Simulation summary

[rVV10] Pb2In2S3Po2 (P-3m1) (remark: doubtful: the cell is unstable against strain in DFT): elastic constant C11 = 19.17 GPa, elastic constant C12 = 56.01 GPa, elastic constant C13 = 24.38 GPa, elastic constant C33 = 51.08 GPa, elastic constant C44 = -10.37 GPa
[PET-OMAD-S (machine-learned potential)] trigonal Al3 Cd2 (P-3m1): elastic constant C11 = 64.28 GPa, elastic constant C12 = 64.97 GPa, elastic constant C13 = 45.38 GPa, elastic constant C33 = 75.17 GPa, elastic constant C44 = 1.58 GPa
[PET-OMat-S (machine-learned potential)] cubic Au2 Gd1 Li1 (Fm-3m): elastic constant C11 = 70.52 GPa, elastic constant C12 = 59.01 GPa, elastic constant C44 = -17.41 GPa
[DFT (r2SCAN)] tetragonal Br1 O4 Sc3 (P4/mmm), lattice fixed to that of Lu3O4Br: elastic constant C11 = 176.8 GPa, elastic constant C12 = 60.70 GPa, elastic constant C13 = -2.45 GPa, elastic constant C33 = 71.07 GPa, elastic constant C44 = -17.58 GPa
[CHGNet 0.3.0 (machine-learned potential)] trigonal Ca3 Nb2 O9 Sr1 (P-3m1): elastic constant C11 = 80.70 GPa, elastic constant C12 = 135.3 GPa, elastic constant C13 = 58.23 GPa, elastic constant C33 = 153.8 GPa, elastic constant C44 = 43.87 GPa
[MACE-MPA-0 (machine-learned potential)] hexagonal Al1 O3 Sc1 (P63/mmc) (remark: doubtful: the cell is unstable against strain in DFT): elastic constant C11 = 208.6 GPa, elastic constant C12 = 253.1 GPa, elastic constant C13 = 58.77 GPa, elastic constant C33 = 286.8 GPa, elastic constant C44 = 70.23 GPa
[MEAM (force field)] tetragonal Fe2 Mn5 Ni7 (P4/mmm) (remark: doubtful: the cell is unstable against strain in DFT): elastic constant C11 = 87.42 GPa, elastic constant C12 = 229.9 GPa, elastic constant C13 = 149.5 GPa, elastic constant C33 = 197.5 GPa, elastic constant C44 = 86.94 GPa
[PET-MAD-S 1.6 (machine-learned potential)] trigonal B4 Ga2 N3 P3 (P3m1) (remark: doubtful: the cell is unstable against strain in DFT): elastic constant C11 = 221.2 GPa, elastic constant C12 = 127.2 GPa, elastic constant C13 = 4.86 GPa, elastic constant C33 = 79.44 GPa, elastic constant C44 = -37.90 GPa
[PET-MAD-S 1.6 (machine-learned potential)] HgGaTe2 (I4/mcm): elastic constant C11 = 14.12 GPa, elastic constant C12 = 42.41 GPa, elastic constant C13 = 20.28 GPa, elastic constant C33 = 67.89 GPa, elastic constant C44 = -8.83 GPa
[DFT (r2SCAN)] Ba2In (P-62m): elastic constant C11 = 16.64 GPa, elastic constant C12 = 23.78 GPa, elastic constant C13 = 11.99 GPa, elastic constant C33 = 29.16 GPa, elastic constant C44 = 11.98 GPa
[hybrid DFT (HSE06)] tetragonal Lu2 O5 Pb2 (P4/mmm) (remark: doubtful: the cell is unstable against strain in DFT): elastic constant C11 = 106.1 GPa, elastic constant C12 = 206.3 GPa, elastic constant C13 = 69.47 GPa, elastic constant C33 = 134.8 GPa, elastic constant C44 = 23.94 GPa
[PET-OMat-S (machine-learned potential)] tetragonal Ag2 Br1 I1 (P4/mmm), lattice fixed to that of Na2BrI: elastic constant C11 = 21.76 GPa, elastic constant C12 = 2.28 GPa, elastic constant C13 = 15.26 GPa, elastic constant C33 = 8.54 GPa, elastic constant C44 = 8.99 GPa
[DFT-PBEsol] hexagonal N8 Pb3 Si3 (P-6), lattice fixed to that of Ge3Si3N8: elastic constant C11 = 341.6 GPa, elastic constant C12 = 196.7 GPa, elastic constant C13 = 136.4 GPa, elastic constant C33 = 447.8 GPa, elastic constant C44 = -8.72 GPa
[DFT-PBEsol] rhombohedral perovskite LaAlO3 (remark: doubtful: two programs disagree under PBEsol): elastic constant C11 = 293.6 GPa, elastic constant C12 = 189.6 GPa; vs experimental value: C11 = 337 GPa (Brillouin scattering and ultrasound), C12 = 151 GPa (Brillouin scattering and ultrasound)
[DFT-PBEsol] tetragonal Au1 Ge1 In1 S4 (I-4): elastic constant C11 = 49.08 GPa, elastic constant C12 = 21.01 GPa, elastic constant C13 = 33.82 GPa, elastic constant C33 = 55.99 GPa, shear modulus (Hill average) = 12.85 GPa
[SevenNet-l3i5 (machine-learned potential)] tetragonal Ni4 S4 Zr1 (I-42m): elastic constant C11 = 113.6 GPa, elastic constant C12 = 61.81 GPa, elastic constant C13 = 85.63 GPa, elastic constant C33 = 139.3 GPa, elastic constant C44 = -5.98 GPa